First-principles data

According to r2SCAN, Mg10Zn5RuF32 (Pmmm) has a volume per atom of 11 Å^3/atom.
At the r2SCAN level, Sr2BiCuTi2O9 (Cc) shows a volume per atom of 12 Å^3/atom.
At the r2SCAN level, Pd2Cu3Hg2 (Cmmm) shows a volume per atom of 16 Å^3/atom.
According to r2SCAN, Na2W2O7 (P21/c) has a volume per atom of 14 Å^3/atom. In experiments on Na2W2O7 (Cmce), the volume is 14.36 Å³/atom (diffraction).
According to HSEsol, h-BN-type ZnO (P63/mmc) has a volume per atom of 11 Å^3/atom. Experiment gives ZnO (P63mc) a volume of 11.90 Å³/atom (293 K, diffraction).
According to r2SCAN, Zn2Al2Se5 (P2_1) has a volume per atom of 24 Å^3/atom.
According to r²SCAN+rVV10, La2Th (Immm) has a volume per atom of 34 Å^3/atom.
At the r2SCAN level, CsKBa5Nb8O26 (P4/mmm) shows a volume per atom of 16 Å^3/atom.
At the r²SCAN+rVV10 level, TbCuS2 (P2_1/c) shows a volume per atom of 18 Å^3/atom. When it is measured, the volume is 18.56 Å³/atom (diffraction).
At the r2SCAN level, BeSiAs2 (Pmc2_1) shows a volume per atom of 19 Å^3/atom.
According to r²SCAN+rVV10, AlGeSbO6 (P4_2nm) has a volume per atom of 10 Å^3/atom.
At the r2SCAN level, SrTa2O6 (strontium metatantalate) (Imma) shows a volume per atom of 16 Å^3/atom. As measured, SrTa2O6 (Pnma) has a volume of 13.12 Å³/atom (diffraction).
According to r²SCAN+rVV10, Mg3CTe (Pm-3m) has a volume per atom of 18 Å^3/atom.
At the r2SCAN level, Ca2Hf7O16 (R-3) shows a volume per atom of 12 Å^3/atom. Measurements on it find a volume of 12.21 Å³/atom (diffraction).
At the r2SCAN level, TlAuS2 (P42_12) shows a volume per atom of 25 Å^3/atom.
According to r2SCAN, Ca5O4Te (P21/m) has a volume per atom of 19 Å^3/atom.
According to r2SCAN, LiVO2 (Fd-3m) has a volume per atom of 9 Å^3/atom.
According to r2SCAN, Zr5Ir3C (P6_3/mcm) has a volume per atom of 17 Å^3/atom.
According to r2SCAN, Pm4O5Se (P-3m1) has a volume per atom of 17 Å^3/atom.
At the r2SCAN level, Zr4NbAgIn2 (I4/mcm) shows a volume per atom of 21 Å^3/atom.
At the r2SCAN level, Na22Ge4S9 (P1) shows a volume per atom of 25 Å^3/atom.
At the r2SCAN level, BaGe4O9 (barium tetragermanate) (C2) shows a volume per atom of 13 Å^3/atom. Measurements on BaGe4O9 (P3) find a volume of 13.17 Å³/atom (diffraction).
According to PBEsol, Ni2PtGa (P4/mmm) has a volume per atom of 12 Å^3/atom.
At the r2SCAN level, ScHf3Pt4Ge4 (P-43m) shows a volume per atom of 19 Å^3/atom.
At the r2SCAN level, CuBS2 (P4_12_12) shows a volume per atom of 15 Å^3/atom.
At the r2SCAN level, rock-salt strontium oxide (Fm-3m) shows a volume per atom of 17 Å^3/atom. Experiment gives SrO (Fm-3m) a volume of 17.18 Å³/atom (diffraction).
At the r²SCAN+rVV10 level, Sm3Sc(HO2)(SeO4)4(OH)3·4H2O (P1) shows a volume per atom of 11 Å^3/atom.
According to HSE06, NaTaW3O12 (R-3c) has a volume per atom of 16 Å^3/atom.
At the r2SCAN level, RbBe2(BO3)F2 (RBBF) (R32) shows a volume per atom of 12 Å^3/atom. In experiments on it, the volume is 12.53 Å³/atom (293 K, diffraction).
According to r2SCAN, Li2CaO2 (P-3m1) has a volume per atom of 10 Å^3/atom.
According to r2SCAN, HfTa2N2Se2 (P-3m1) has a volume per atom of 16 Å^3/atom.
According to HSE06, MgZnO2 (Fd-3m) has a volume per atom of 10 Å^3/atom.